First-principles data

## ordered Sn0.25Si0.75O2 (Cmmm), strained +2.25% in shear between [010] and [001]
DFT (r2SCAN) results
mean electron effective mass: 0.37 m_e

## ordered GaP0.5As0.5 (R3m), keeping the In2PAs lattice
PW91 results
calculated band gap: 0.00 eV
experiment: unstrained GaP0.5As0.5 (alloy, F-43m): band gap = 2.0 eV (300 K)

## α-lithium metaaluminate, uniaxial [1-100] strain of +2.4%, laterally clamped
DFT (PBE) results
remark: without LO-TO splitting
highest zone-center phonon frequency: 689 cm-1

## ordered Na2S0.5Se0.5 (P4/mmm), +2% biaxial strain parallel to (001)
DFT-LDA results
calculated smallest direct gap: 2.035 eV

## germanium
SevenNet-l3i5 (machine-learned potential) results
Vickers hardness (empirical estimate): 4.054 GPa
longitudinal speed of sound in a polycrystal: 4.347 km/s
transverse speed of sound in a polycrystal: 2.300 km/s
elastic Debye temperature: 266.2 K
experiment: Knoop hardness = 7.65 GPa, longitudinal speed of sound = 5.41 km/s, transverse speed of sound = 3.1 km/s (293 K), Debye temperature = 362 K (below 4 K)

## Ga4TeSeS2 (P3m1), -2% biaxial strain parallel to (0001)
PBE+D3(BJ) results
strain normal to the (0001) plane: 1.131 %

## VNiZn (Imm2), on the lattice of VNiAg
DFT (PBEsol) results
remark: doubtful
net magnetic moment: 0.08 μB/atom

## WMoTe4 (Pmmn)
rVV10 results
volume: 26.6 Å³/atom

## sodium orthoantimonate (P-43n), -1% biaxial strain parallel to (111)
DFT (PBEsol) results
hole mass (harmonic mean over directions): 3.099 m_e
energy relative to the unstrained cell: 0.407 meV/atom
mean in-plane stress, positive in tension: -0.350 GPa

## Al2GaNP2 (P3m1)
WC results
calculated band gap: 0.00 eV

## WSTe, atomically thin sheet, strained -0.5% along both in-plane axes
PBE0@PBE results
calculated smallest direct gap: 2.737 eV

## ZrSnS4, atomically thin sheet, strained -0.5% along both in-plane axes
DFT (PBEsol) results
calculated smallest direct gap: 0.869 eV

## Hf4Ti3N7 (R-3m), +4.5% [0001] uniaxial strain
MACE-MPA-0 (machine-learned potential) results
volume: 11.0 Å³/atom

## ScInGa2O6 (R3), R3 chemical order, 25% hetero-pairs
PET-OMat-S+D3(BJ) (machine-learned potential) results
volume: 11.1 Å³/atom

## Cs2Cu2Br5I (Fmm2)
DFT (PBE) results
density: 4.393 g/cm³
mean distance to the nearest neighbour: 2.724 Å
lattice constant a: 11.40 Å
lattice constant b: 11.44 Å
lattice constant c: 10.66 Å

## SrCaAsI (Pmm2)
DFT-LDA results
formation energy: -1.31 eV/atom

## Mg2AgLi (Fm-3m), pressure: 8 GPa
DFT (PBEsol) results
lowest optical phonon at the zone centre (negative if imaginary): 189.8 cm⁻¹

## Mg5MnSe2Te4 (Cm)
MACE-MPA-0 (machine-learned potential) results
volume: 31.7 Å³/atom

## Ba2ZrSnO6 (P4/mmm), +1.5% [001] uniaxial strain
DFT (PBEsol) results
remark: doubtful
hole mass (harmonic mean over directions): 1.404 m_e

## MnVP2 (P-3m1)
PET-OMat-S (machine-learned potential) results
elastic constant C44: 201.9 GPa
Poisson's ratio (Hill average): 0.237
longitudinal speed of sound in a polycrystal: 6.974 km/s
transverse speed of sound in a polycrystal: 4.094 km/s
elastic Debye temperature: 577.9 K

## HfZrW2Cr2 (Imm2)
SevenNet-0 (machine-learned potential) results
bulk modulus: 198 GPa

## ordered Mg0.25Cd0.75O (P3m1), +0.5% [0001] uniaxial strain
PET-OMAD-S (machine-learned potential) results
energy relative to the unstrained cell: 0.080 meV/atom
uniaxial stress, positive in tension: 0.360 GPa

## In2NAs (Cm)
DFT (PBEsol) results
density of states within about 0.4 eV of the Fermi level: 0.123 states/eV per atom

## KCa4AsO3 (P-6m2), ε_biax = -3% in the (10-10) plane, all other strains zero
DFT (PBEsol) results
calculated band gap: 1.38 eV

## alpha-Sn2P2O7 (P21/c)
DFT (PBEsol) results
calculated band gap: 3.19 eV

## InGaAl2N4 (P-42m), uniaxial [100] strain of +2%, laterally clamped
HSE06@PBE results
calculated smallest direct gap: 2.755 eV

## YFe2 (P63/mmc), +0.75% biaxial strain parallel to (0001)
DFT (PBEsol) results
volume: 15.3 Å³/atom

## TiCoPtAl (Pmmm), -0.8% biaxial strain parallel to (001)
DFT (PBEsol) results
net magnetic moment: 0.22 μB/atom

## ordered ZnSe0.5Te0.5 (P3m1)
DFT-LDA results
remark: doubtful: the gap is so narrow that the bands may be inverted
mean electron effective mass: 0.05 m_e

## RbSnClI2 (P4/mmm), pressure: 4 GPa
revPBE results
calculated band gap: 0.00 eV

## InF3 (R-3c), at 12 GPa
PBE0@PBE results
calculated smallest direct gap: 7.370 eV
experiment: InF3 (R-3c) at ambient pressure: band gap = 8.2 eV

## Pd3Ni3GeSi2 (P-6)
r2SCAN+rVV10 results
density of states within about 0.2 eV of the Fermi level: 0.235 states/eV per atom